Crystal & Space group & System & Functional & Remark & Result & experimental value \\
\hline
ordered Zr$_{0.5}$Ti$_{0.5}$Se$_2$ & No. 10 & +1.5% biaxial strain parallel to (100) & PBE+D3(BJ) & - & unit cell dimension a 5.884 angstrom; b 3.667 angstrom; cell parameter along the c axis 6.359 angstrom; density 5.506 g/cc; mean nearest-neighbour distance 2.596 angstrom; distance from zirconium to the closest atom in its first coordination shell 2.674 angstrom & - \\
GeSiO4 & C2221 & +1% biaxial strain in the (010) plane & r2SCAN meta-GGA & - & lowest zone-center optical phonon frequency (negative if imaginary) 61.13 cm⁻¹ & - \\
magnesium sulfide & No. 156 & +2% biaxial strain parallel to (0001) & PET-OMat-S+D3(BJ) (machine-learned potential) & - & strain energy 5.447 meV per atom; mean in-plane stress σ$_∥$ (positive = tensile) 1.920 GPa & - \\
Mg14CuMnO16 & P4/mmm & -2.4% biaxial strain in the (001) plane, other dimensions held & DFT (PBEsol) & - & density of states within about 0.4 eV of the Fermi energy 0.108 states/eV per atom; spin polarisation of the electronic states near the Fermi level 24.94 %; highest spin magnetic moment among all atomic sites 3.998 μB & - \\
Au$_3$Cu$_3$Sn$_2$ & No. 38 & [100] axis strained by +4.5%, remaining dimensions unchanged & DFT (PBEsol) & - & calculated energy band gap 0.00 eV & - \\
Ca$_2$Pb$_3$Sn$_3$ & No. 115 & +0.75% biaxial strain parallel to (001) & DFT (PBEsol) & - & cell volume per atom 27.5 Å3/atom & - \\
Ti3Ru2Al3 & Pmm2 & -0.8% uniaxial strain along [100] & DFT (PBEsol) & - & density of states within about 0.2 eV of the Fermi energy 0.821 states/eV per atom; spin polarisation of the electronic states near the Fermi level -0.41 %; highest spin magnetic moment among all atomic sites 0.045 μB & - \\
NiCuAl$_2$ & No. 123 & +3.6% biaxial strain parallel to (001) & MACE-MPA-0 (machine-learned potential) & - & strain energy 9.013 meV per atom; mean in-plane stress σ$_∥$ (positive = tensile) 3.350 GPa & - \\
Ga$_3$NAsSb & No. 156 & - & DFT (PBEsol) & - & unit cell dimension a 3.842 angstrom; cell parameter along the c axis 19.21 angstrom; density 5.679 g/cc; mean nearest-neighbour distance 2.252 angstrom & - \\
hexagonal-diamond germanium & No. 194 & +1.2% biaxial strain parallel to (0001) & PET-MAD-S 1.6 (machine-learned potential) & without LO-TO splitting & top zone-centre optical mode 286 cm⁻¹ & unstrained Ge (4-layer polytype, P63/mmc): highest zone-centre phonon = 299 cm⁻¹ (powder, Raman) \\
Hg2Cd2SeSTe2 & Pmm2 & -1% biaxial strain in the (001) plane & DFT-LDA & - & cell volume per atom 29.4 Å3/atom & - \\
tungsten disulfide & - & isolated sheet, both in-plane lattice constants changed by +3% & DFT-LDA & - & strain energy 28.02 meV per atom; average in-plane stress (tensile positive) 5.168 N/m & - \\
zinc-blende AlP & F-43m & +1% biaxial strain in the (001) plane & r2SCAN meta-GGA & - & calculated minimum direct energy gap 3.781 eV & unstrained AlP (F-43m): smallest direct gap = 3.62 eV (experimental value from Madelung's handbook) \\
V5Si3 & P63/mcm & - & DFT (PBE) & - & total magnetic moment per atom 0.10 Bohr magnetons per atom & - \\
W$_2$MoSi$_6$ & No. 21 & -2.4% biaxial strain parallel to (100) & DFT (PBEsol) & - & lowest zone-center optical phonon frequency (negative if imaginary) 161.4 cm⁻¹ & - \\
AsSb$_3$Se$_2$Te$_4$ & No. 160 & - & PBE+D3(BJ) & - & density 6.492 g/cc; mean nearest-neighbour distance 2.912 angstrom; unit cell dimension a 4.138 angstrom; cell parameter along the c axis 57.36 angstrom; ⟨d$_{NN}$⟩ (As site, 3-fold coordination) 2.721 angstrom & - \\
Fe2CoNi & P4/mmm & +1% biaxial strain in the (001) plane, other dimensions held & r2SCAN meta-GGA & - & total magnetic moment per atom 2.22 Bohr magnetons per atom & - \\
ZrRuN$_2$ & No. 166 & [11-20] axis strained by +3%, remaining dimensions unchanged & DFT (PBEsol) & - & calculated energy band gap 0.34 eV & - \\
matlockite-type BaFI & No. 129 & uniaxial strain ε = -2.25% along [110] & HSEsol & - & calculated energy band gap 5.05 eV & - \\
MnCoNi$_6$ & No. 25 & [010] axis strained by +2%, remaining dimensions unchanged & MACE-MPA-0 (machine-learned potential) & - & strain energy 4.064 meV per atom; applied uniaxial stress (σ > 0 for tension) 5.612 GPa & - \\
ordered Sn$_{0.5}$Ge$_{0.5}$ & No. 53 & +1% biaxial strain in (001), no Poisson relaxation & WC & - & calculated energy band gap 0.00 eV & - \\
titanium orthosilicate & No. 65 & under 5 GPa & RPBE & - & calculated minimum direct energy gap 1.197 eV & - \\
VCo2Sn & Fm-3m & - & DFT (PBE) & - & density of states within about 0.2 eV of the Fermi energy 0.933 states/eV per atom; Fermi-surface average of v$_F$ 1.643 10⁵ m/s; spin polarisation of the electronic states near the Fermi level 86.47 %; highest spin magnetic moment among all atomic sites 1.049 μB & - \\
hafnium silicate & No. 115 & - & DFT (PBE) & doubtful & mean nearest-neighbour distance 1.878 angstrom; cell parameter along the c axis 5.629 angstrom; ⟨d$_{NN}$⟩ (Si site, 4-fold coordination) 1.814 angstrom & - \\
HfGa$_4$ & No. 229 & - & DFT (PBE) & - & density 6.141 g/cc; mean nearest-neighbour distance 2.718 angstrom; unit cell dimension a 6.277 angstrom; ⟨d$_{NN}$⟩ (Hf site, 8-fold coordination) 2.718 angstrom & - \\
germanium disulfide & No. 72 & - & rVV10 & - & lowest zone-center optical phonon frequency (negative if imaginary) 82.13 cm⁻¹ & - \\
TaMoO$_4$ & No. 14 & - & r2SCAN meta-GGA & - & total magnetic moment per atom 0.50 Bohr magnetons per atom & - \\
3R-MoSe2 & R3m & - & optB88-vdW & - & m$_e$* 0.68 mₑ & MoSe2 (1H monolayer, P63/mmc): electron mass = 0.8 m_e (monolayer, temperature dependence of Shubnikov-de Haas oscillation amplitude) \\
Rb$_4$AsF & No. 166 & - & SevenNet-0 (machine-learned potential) & - & lowest zone-center optical phonon frequency (negative if imaginary) -119.4 cm⁻¹ & - \\
cubic sodium molybdate & - & - & DFT (PBEsol) & - & direction-averaged hole mass m$_h$ (harmonic mean) 6.354 mₑ & - \\
thortveitite-type manganese pyrovanadate & - & uniaxial strain ε = +1.5% along [100] & DFT (PBE) & - & cell volume per atom 12.7 Å3/atom & unstrained Mn2V2O7 (C2/m): volume = 12.85 Å³/atom (diffraction) \\
FeCoPtNi & Pmmm & - & DFT (PBEsol) & - & formation energy per atom -0.13 eV per atom & - \\